Simulation summary

β-gallium oxide in C2/m, no. 12, under 5 GPa pressure by PBEsol (remark: without LO-TO splitting) => maximum zone-center phonon frequency (no LO-TO splitting) 756 cm^-1; vs lab value: Ga2O3 (beta, monoclinic, C2/m) at ambient pressure: highest zone-centre phonon 767.3 cm⁻¹ (293 K, polarized micro-Raman)
ordered AlP₀.₅As₀.₅ in R3̄m, no. 166, (0001) plane strained biaxially by +0.8% by r2SCAN-L => mean atomic volume 17.2 Å³/atom
La3Se2SF3 in R32 by PET-MAD-S 1.6+D3(BJ) (machine-learned potential) => bulk modulus 86 GPa
GeSi7 in P-43m, +2.4% uniaxial strain along [111] by B1WC => computed Eg (direct) 0.962 eV
Cu₂CdGeSe₂Te₂ in C2, no. 5 by SevenNet-l3i5 (machine-learned potential) (remark: without LO-TO splitting) => maximum zone-center phonon frequency (no LO-TO splitting) 232 cm^-1
CsAgAsCl₆ in C2, no. 5, uniaxially strained by +1% along [001] by PET-OMAD-S (machine-learned potential) (remark: without LO-TO splitting) => maximum zone-center phonon frequency (no LO-TO splitting) 273 cm^-1
AcScSO6 in P312 by r2SCAN+D3(BJ) => static dielectric constant κ 18.5
RbMgAgTe₂ in I4̄m2, no. 119 by PBEsol => electron effective mass m* 0.16 mₑ
BaLaCu2Ge2 in P4mm by PBEsol => bulk resistivity at room temperature 53.2 uOhm cm
InGaSb2 in I-42d by PBE0 => computed electronic band gap 1.00 eV; vs lab value: Ga0.5In0.5Sb (alloy, F-43m): band gap 0.43 eV
In2AlN3 in P3m1, -1% uniaxial strain along [0001] by HSE06 => computed Eg (direct) 1.426 eV
Heusler YPd₂In by r2SCAN-L => DOS near EF (about ±0.2 eV) 0.513 states/eV per atom, Fermi velocity averaged over the Fermi surface 6.780 10⁵ m/s